{"formula": "ordered Mg₀.₂Zn₀.₈O", "sg": "R3m", "case": "(101̄0) biaxial strain, ε = -2%", "xc": "PBEsol", "average volume per atom [Å³ per atom]": 11.6}
{"formula": "SrIr₂", "sg": "Fd3̄m", "xc": "PBEsol", "average volume per atom [Å³ per atom]": 18.6}
{"formula": "CdSnNSb", "sg": "P3m1", "xc": "PBE", "average volume per atom [Å³ per atom]": 25.7}
{"formula": "AgInAsCl", "sg": "P3m1", "case": "(0001) biaxial strain, ε = +1%", "xc": "LDA", "average volume per atom [Å³ per atom]": 26.8}
{"formula": "CuInO₂ (copper indium oxide)", "sg": "P3m1", "case": "at a pressure of 4 GPa", "xc": "MACE-MPA-0 (machine-learned potential)", "average volume per atom [Å³ per atom]": 13.7, "expt.": "CuInO2 (R-3m) at ambient pressure: volume = 13.60 Å³/atom (diffraction)"}
{"formula": "ordered Ga₀.₅Al₀.₅N", "sg": "P3m1", "case": "(101̄0) biaxial strain, ε = +1%", "xc": "PET-MAD-S 1.6 (machine-learned potential)", "average volume per atom [Å³ per atom]": 11.1}
{"formula": "high-temperature clinoenstatite (magnesium metasilicate)", "xc": "SevenNet-0 (machine-learned potential)", "average volume per atom [Å³ per atom]": 11.2, "expt.": "MgSiO3 (Pbca): volume = 10.42 Å³/atom (diffraction)"}
{"formula": "SrSnPb2", "sg": "P4/mmm", "xc": "PET-MAD-S 1.6 (machine-learned potential)", "average volume per atom [Å³ per atom]": 30.7}
{"formula": "CdHgZnSe3", "sg": "P3m1", "xc": "MS2", "average volume per atom [Å³ per atom]": 26.7}
{"formula": "Fe₂PdNi", "sg": "P3m1", "case": "at a pressure of 10 GPa", "xc": "PET-OMat-S (machine-learned potential)", "average volume per atom [Å³ per atom]": 11.3}
{"formula": "ReMo₃Se₈", "sg": "Imm2", "xc": "PBE+D3(BJ)", "average volume per atom [Å³ per atom]": 19.6}
{"formula": "RuCuAl₄", "sg": "P4/mmm", "case": "at a pressure of 2.5 GPa", "xc": "PBEsol", "average volume per atom [Å³ per atom]": 16.1}